DFT results

Q: What does LDA give for MnCo2Sn (Fm-3m) (biaxial ε_∥ = +1.5%, (001) plane)?
A: The cell volume per atom is 13 Å³ per atom.
In the lab, unstrained MnCo2Sn (Fm-3m) shows a volume of 13.57 Å³/atom (diffraction).

Task: estimate the MACE-MPA-0 (machine-learned potential) result for BaSnS3 (R-3c).
Answer: elastic tensor component C44 14.58 GPa, Poisson's ratio (Voigt–Reuss–Hill average) 0.374, polycrystalline longitudinal sound velocity 3.875 km s⁻¹, isotropic aggregate V_S 1.740 km s⁻¹ and θ_D from the mean sound velocity 197.6 K

Task: estimate the BEEF-vdW result for BaSn2O3 (C2/c).
Answer: cell volume per atom 22 Å³ per atom

Q: What does MACE-MPA-0 (machine-learned potential) give for TlAsTe2 (R3m)?
A: The elastic tensor component C44 is 14.50 GPa, the Poisson's ratio (Voigt–Reuss–Hill average) is 0.300, the polycrystalline longitudinal sound velocity is 2.536 km s⁻¹, the isotropic aggregate V_S is 1.357 km s⁻¹ and the θ_D from the mean sound velocity is 142.6 K.

Task: estimate the PBEsol result for MgZr3Zn2NiAl2 (Amm2) (remark: doubtful).
Answer: λ_e-ph 0.357 and electronic mean free path at T = 300 K 4.222 nm

Q: What does PBEsol give for K3ScCl6 (R-3) (+2.4% uniaxial strain along [0001], other dimensions held)?
A: The frequency of the lowest Γ-point optical mode (negative values denote imaginary frequencies) is 56.99 cm⁻¹.

Q: What does PBEsol give for AgCdSbO4 (I-4) (cell parameters taken from AgZnSbO4)?
A: The electronic density of states near the Fermi level (within about 0.2 eV) is 0.341 states/eV per atom.

Q: What does r2SCAN+D3(BJ) give for YAl3O6 (R3)?
A: The cell volume per atom is 10 Å³ per atom.

Q: What does PET-OMat-S (machine-learned potential) give for CuAgSiSe3 (P21)?
A: The cell volume per atom is 23 Å³ per atom.

Q: What does PBEsol give for CrZrAs2 (P-3m1)?
A: The bulk elastic modulus is 121 GPa.

Q: What does PBEsol give for KAgPo (P4/nmm)?
A: The cell volume per atom is 31 Å³ per atom.

Task: estimate the PBEsol result for KSnSeS2 (P1).
Answer: polycrystalline longitudinal sound velocity 2.843 km s⁻¹, isotropic aggregate V_S 1.478 km s⁻¹ and θ_D from the mean sound velocity 161.1 K

Task: estimate the HSE06 result for Sc2ZnAl (Fm-3m).
Answer: electronic density of states near the Fermi level (within about 0.2 eV) 0.422 states/eV per atom and average Fermi velocity 5.027 10⁵ m/s

Task: estimate the r2SCAN result for ZnMoF6 (R-3).
Answer: cell volume per atom 13 Å³ per atom

Task: estimate the r2SCAN result for Ga2Al3N3P2 (R3m) (pressure: 7.5 GPa).
Answer: a-axis length 3.334 Å, length of lattice vector c 42.04 Å, density ρ 3.993 g/cm3, ⟨d_NN⟩ 1.974 Å, minimum first-shell distance around P 2.199 Å and maximum first-shell bond length around phosphorus 2.306 Å

Q: What does SOGGA11 give for InAl2N3 (P3m1) (pressure: 1.5 GPa)?
A: The cell volume per atom is 12 Å³ per atom.

Q: What does HSE06 give for Fr2ZnF5 (P4/mmm) (-2% uniaxial strain along [110]) (remark: doubtful: the average over energy may be far from the value at the Fermi level itself, and can even change the other way)?
A: The electronic density of states near the Fermi level (within about 0.2 eV) is 0.688 states/eV per atom.

Q: What does HSE06 give for Sn3Si3N8 (R-3m)?
A: The theoretical minimum direct band gap is 3.119 eV.

Q: What does PBEsol give for Cs2PbZn2Te4 (C2/m)?
A: The d_avg (Te site to first-shell neighbours) is 2.701 Å.

Task: estimate the r2SCAN+D3(BJ) result for POFCl2 (P21/c) (at 8 GPa) (remark: without LO-TO splitting).
Answer: ω_max(Γ) 1341 cm⁻¹

Task: estimate the HISS result for SrRu2SiP (I4mm).
Answer: cell volume per atom 18 Å³ per atom

Task: estimate the r2SCAN result for MgCdZn3SSe4 (Cm).
Answer: harmonic average of the effective mass of holes over crystal directions 0.351 m_0, highest Gamma-point phonon wavenumber of the calculated cell 317.1 cm⁻¹ and excess enthalpy over a mechanical mixture of Cm Mg2Zn3SSe4 and Cm Cd2Zn3SSe4 5.485 meV per atom

Q: What does r2SCAN give for K2Al2Se3Te (C2) (remark: without LO-TO splitting)?
A: The ω_max(Γ) is 375 cm⁻¹.

Q: What does r2SCAN give for Cd2Hg2ZnS5 (R3m) (biaxial ε_∥ = -1.5%, (0001) plane)?
A: The total energy per atom referenced to zero strain is 3.287 meV per atom and the average of the two in-plane principal stresses (tension taken as positive) is -1.444 GPa.